Calculated properties

crystal  space group  system  observed  theory  result
CdAg$_2$SiSe$_3$Te  Cm  (100) biaxial strain, ε = +1.5%  -  GGA-PBEsol  calculated smallest direct gap 0.241 eV
SnPtS2Se2  C2/m  -1.6% uniaxial strain along [001]  -  HSE06+D3(BJ)  calculated smallest direct gap 1.775 eV; energy relative to the unstrained cell 2.441 meV/atom; uniaxial stress, positive in tension -2.224 GPa
HgCd$_2$S$_3$  P6$_3$mc  -  -  r2SCAN+D4  calculated smallest direct gap 0.854 eV
In3Ga2As2Sb3  R3m  -  -  HISS  calculated smallest direct gap 0.239 eV
GaIn$_3$Te$_2$SeS  Cm  strained +4.5% in shear between [001] and [010]  -  optB88-vdW  calculated smallest direct gap 0.422 eV
GaInN$_2$  P2/m  -  In0.5Ga0.5N (alloy, wurtzite, P63mc): band gap 1.75 eV (film, 295 K, optical absorption)  r2SCAN+D3(BJ)-ATM  calculated smallest direct gap 0.991 eV
TaLuS$_4$  C2/c  -  -  HSE12+SOC  calculated smallest direct gap 1.685 eV
ScKSe$_2$  P$\bar{3}$m1  -  -  HSE  calculated smallest direct gap 2.858 eV